Task: estimate the r2SCAN+rVV10 result for orthorhombic Na2SiAs2 (space group No. 72).
Answer: incompressibility 31 GPa

Task: estimate the HSE06+MBD-FI (on r2SCAN+rVV10's structures) result for monoclinic TiVSe4 (space group No. 10) (scheme: MBD-FI, parts: layers).
Answer: exfoliation energy at the HSE06+MBD-FI level 19.8 meV/Å^2

Q: What does r2SCAN+rVV10 give for a (001)-oriented surface of tetragonal BaSr3Te2Se2 (space group No. 129)?
A: The surface energy is 0.41 J m⁻².

Task: estimate the r²SCAN result for tetragonal Sr3Ti2O7 (space group No. 123).
Answer: mean atomic volume 12.9 Å³ per atom
As measured, Sr3Ti2O7 (I4/mmm) has a volume of 12.92 Å³/atom (diffraction).

Q: What does HSEsol give for Li2CaBeAl2N4 (space group Pc)?
A: The calculated energy gap is 4.12 eV.

Q: What does RPA, on RPBE's structures give for the (001) surface of HfSiAs (space group P4/nmm) (sites: 1)?
A: The H adsorption energy (RPA) is -0.30 eV, the OH adsorption energy (RPA) is 0.16 eV and the ΔE_H* − ΔE_OH* at the RPA level is -0.46 eV.

Q: What does r²SCAN give for triclinic PdGa5Al3O14 (space group No. 1)?
A: The mean atomic volume is 9.5 Å³ per atom.

Task: estimate the r²SCAN result for orthorhombic Li5Ta6Se12 (space group No. 58).
Answer: shear modulus 48 GPa and tensile modulus 117 GPa

Q: What does r²SCAN give for tetragonal TaPt5Si (space group No. 123)?
A: The shear modulus is 73 GPa and the tensile modulus is 200 GPa.

Task: estimate the r2SCAN+rVV10 result for tetragonal ZnBeS2 (space group No. 92).
Answer: mean atomic volume 17.4 Å³ per atom

Q: What does r²SCAN give for a (01-13)-oriented surface of trigonal Fe7Co2 (space group No. 164)?
A: The vacuum work function is 4.90 eV.

Task: estimate the DFT-LDA result for orthorhombic Sr3CuZn2Si3 (space group No. 63).
Answer: incompressibility 64 GPa

Task: estimate the r²SCAN result for a (0001)-oriented surface of hexagonal Ba10V6O25 (space group No. 174).
Answer: surface energy 0.53 J m⁻²

Task: estimate the r²SCAN result for BaCoIrAs2 (space group P4/nmm) (remark: the magnetic order is undecided).
Answer: highest magnetic moment on any atom 0.79 μB, net magnetization 0.00 T, modulus of the electron spin polarization P(EF) 0.00 % and energy gain of the FM state over the most stable alternative spin configuration -1 meV per magnetic atom

Task: estimate the r²SCAN result for monoclinic Ba2(O2)3 (space group No. 12).
Answer: incompressibility 60 GPa

Task: estimate the r²SCAN result for tetragonal RhCu2Be3 (space group No. 123).
Answer: heat of formation -0.31 eV atom⁻¹

Task: estimate the HSE result for monoclinic MoO3 (space group No. 13).
Answer: calculated smallest direct band-gap energy Eg,dir 3.14 eV
Measurements on MoO3 (orthorhombic alpha-MoO3, Pnma) find a smallest direct gap of 3.2 eV (nanostructure, diffuse reflectance spectroscopy).

Q: What does r²SCAN give for rhombohedral Ta3Au2C2 (space group No. 166)?
A: The heat of formation is -0.48 eV atom⁻¹.

Q: What does r²SCAN give for orthorhombic InGaTa4Te4 (space group No. 55)?
A: The net magnetic moment μ is 0.00 μ_B/atom.

Q: What does r²SCAN give for Sc2Ni9Ir (space group P-6m2)?
A: The shear modulus is 83 GPa and the tensile modulus is 217 GPa.

Task: estimate the r²SCAN result for tetragonal Sr3Zn2Sc2As2O5 (space group No. 139).
Answer: heat of formation -2.56 eV atom⁻¹

Task: estimate the r²SCAN result for hexagonal Sc3Ti2Si3 (space group No. 193) (remark: the magnetic order is undecided).
Answer: net magnetic moment μ 0.26 μ_B/atom

Task: estimate the r2SCAN+rVV10 result for trigonal Zr2N2Po (space group No. 164).
Answer: heat of formation -1.57 eV atom⁻¹

Task: estimate the r2SCAN+U result for a (100)-oriented surface of monoclinic Hg2Mn3O8 (space group No. 12) (on: cation) (remark: with the H2O split).
Answer: H2O adsorption energy at a metal or metalloid cation site -1.18 eV and cation-site adsorption energy of H2O relative to that of NH3 0.20 eV

Task: estimate the r²SCAN result for ThTiO4 (space group I41/a).
Answer: incompressibility 176 GPa

Task: estimate the r2SCAN+rVV10 result for trigonal CoSc2AsI2 (space group No. 156).
Answer: mean atomic volume 25.1 Å³ per atom

Task: estimate the r²SCAN result for trigonal Ti7InAl2B8Sb (space group No. 156).
Answer: net magnetic moment μ 0.00 μ_B/atom

Q: What does r²SCAN give for ZrNi3Ga2 (space group P63/mmc) (remark: the magnetic order is undecided)?
A: The net magnetic moment μ is 0.00 μ_B/atom.

Task: estimate the r2SCAN+rVV10 result for triclinic Sc5Te4Se4 (space group No. 2).
Answer: mean atomic volume 27.2 Å³ per atom

Q: What does r2SCAN+rVV10 give for cubic K2HgSe (space group No. 225) (remark: with spin-orbit coupling)?
A: The signed distance to the hull of all other phases (positive above) is 55 meV/atom.

Task: estimate the HSE result for KSrSiTe3 (space group Cmce).
Answer: calculated energy gap 2.66 eV

Task: estimate the r²SCAN result for a (010)-oriented surface of monoclinic TlSbO2 (space group No. 15) (remark: on (010), nearest to O and Sb).
Answer: E_ads(dissociated H2O, adjacent fragments, r2SCAN) -0.06 eV